DFT results

compound & symmetry & experimental value & method & result \\
\hline
BiIn$_{2}$SbZr$_{12}$ & Fm-3 & - & PET-OMAD-S (machine-learned potential) & B$_{0}$ 96 GPa \\
B$_{2}$CaO$_{6}$Sn & R-3 & volume 10.96 Å³/atom (diffraction) & DFT-HSE06 & volume per atom 11.1 Å³/atom \\